First-principles data

Task: estimate the PET-MAD-S 1.6 (machine-learned potential) result for wurtzite InP (P63mc).
Answer: elastic modulus C44 24.47 GPa, Poisson's ratio (Voigt–Reuss–Hill average) 0.302, H_V (empirical estimate) 4.495 GPa, aggregate compressional wave velocity V_P 4.721 km s⁻¹, aggregate shear-wave velocity V_S 2.515 km s⁻¹ and Θ_D (elastic) 283.4 K
In the lab, InP (F-43m) shows a Knoop hardness of 5.4 GPa and a Debye temperature of 425 K. In the lab, InP (zincblende, F-43m) shows a Poisson's ratio of 0.369 (300 K, stress and strain within {111} plane; derived from measured elastic constants, ultrasonic wave velocity), a longitudinal speed of sound of 5.13 km/s (300 K) and a transverse speed of sound of 3.103 km/s (300 K, one of two shear modes).

Task: estimate the RPBE result for tetragonal Sr₂TiSnO₆ (P4mm).
Answer: CBM effective mass 2.86 m0

Q: What does rev-vdW-DF2 give for a 2D sheet of SnSSe (+1.5% in-plane uniaxial strain perpendicular to the shortest lattice vector)?
A: The CBM effective mass is 0.36 m0.

Task: estimate the PET-OMat-S (machine-learned potential) result for ZrWTi2N4 (P-3m1).
Answer: minimum optical phonon frequency ω_min at the Γ point (imaginary modes negative) 91.40 cm-1

Task: estimate the GGA-PBE result for tetragonal TaNbC₂ (P4/mmm).
Answer: unit-cell parameter a 3.170 Å, cell length c 4.476 Å, crystallographic density D_x 11.00 g cm⁻³ and avg. NN distance r_NN 2.238 Å

Task: estimate the DFT-LDA result for tetragonal ZrTi₃O₈ (P4̄m2) (remark: doubtful).
Answer: m_h* (harmonic average over directions) 1.868 m0

Task: estimate the PET-OMAD-S (machine-learned potential) result for CsCl-type LiAu.
Answer: cell volume per atom 14 A^3/atom

Q: What does MACE-MPA-0 (machine-learned potential) give for Zr2V3Mn (R-3m)?
A: The compression modulus is 137 GPa.

Task: estimate the GGA-PBE result for orthorhombic PdSn₄ (Ccce) (under biaxial strain of -2.25% in the (100) plane).
Answer: unit-cell parameter a 6.663 Å, lattice constant b 11.40 Å, cell length c 6.383 Å, crystallographic density D_x 7.959 g cm⁻³, avg. NN distance r_NN 2.800 Å and shortest Pd–X distance (X in the first shell) 2.800 Å
In experiments on PdSn4 (Ccce), a = 6.442, b = 11.445, c = 6.389 Å (diffraction, on the paper's own axes).

Task: estimate the r²SCAN result for 10H-ZnS (P6₃mc).
Answer: CBM effective mass 0.20 m0
Experiment gives ZnS (phase not stated) an electron mass of 0.28 m_e (300 K).

Task: estimate the GGA-PBE result for orthorhombic BaSnO₃ (Imma).
Answer: crystallographic density D_x 6.919 g cm⁻³, avg. NN distance r_NN 2.260 Å, unit-cell parameter a 5.910 Å, lattice constant b 8.358 Å, cell length c 5.910 Å and average distance from the Sn site to its 6 nearest neighbors 2.089 Å
Experimentally, BaSnO3 (Pm-3m) has a density of 7.24 g/cm³.

Task: estimate the GGA-PBEsol result for cubic TiO₂ (Fd3̄m) (under biaxial strain of +1.2% in the (001) plane).
Answer: E_strain 1.237 meV/atom and average in-plane stress (σ_xx + σ_yy)/2 (tensile > 0) 0.748 GPa

Q: What does GGA-PBEsol give for rock-salt RbBr (Fm-3m)?
A: The cell volume per atom is 40 A^3/atom.
In experiments on RbBr (Fm-3m), the volume is 40.65 Å³/atom (diffraction).

Q: What does r²SCAN give for cubic LiBaLaTeO₆ (F4̄3m) (pressure: 8 GPa)?
A: The calculated energy gap is 4.3 eV.

Q: What does GGA-PBE give for orthorhombic Au₂PbPSb (Amm2) (under biaxial strain of +3% in the (001) plane)?
A: The cell volume per atom is 28 A^3/atom.

Task: estimate the SCAN result for rock-salt SrTe (biaxially strained by +3% in the (001) plane, cell otherwise fixed).
Answer: m_h* (harmonic average over directions) 0.400 m0, E_strain 17.52 meV/atom and average in-plane stress (σ_xx + σ_yy)/2 (tensile > 0) 2.316 GPa

Task: estimate the r²SCAN result for rhombohedral VFeO₃ (R3̄).
Answer: magnetic moment per atom 0.6 Bohr magnetons per atom
When VFeO3 (phase not stated) is measured, the saturation moment per atom is 0.03 μB (4.2 K, at 11 kG, weak net moment, vibrating coil magnetometer).

Q: What does HSE give for tetragonal InGa₂P₂As (I4̄m2)?
A: The calculated energy gap is 1.4 eV.

Task: estimate the PBE0 result for tetragonal PbTiO3 (P4mm).
Answer: calculated minimum vertical band gap 4.296 eV

Q: What does GGA-PBE give for La3YO6 (P3m1) (-0.5% biaxial strain in the (0001) plane)?
A: The calculated energy gap is 3.9 eV.

Q: What does PET-MAD-S 1.6 (machine-learned potential) give for cubic PtSi (F4̄3m) (pressure: 12 GPa)?
A: The ΔH relative to Pnma is 587.9 meV/atom.

Q: What does GGA-PBEsol give for tetragonal In₂MnPbTe₄ (I4̄2m)?
A: The magnetic moment per atom is 0.0 Bohr magnetons per atom.

Task: estimate the r²SCAN result for tetragonal SrInTiO₄ (I4mm) (pressure: 5 GPa).
Answer: cell volume per atom 13 A^3/atom

Task: estimate the r²SCAN result for RuNbO4 (Cmmm) (+1.2% biaxial strain in the (001) plane).
Answer: calculated energy gap 0.0 eV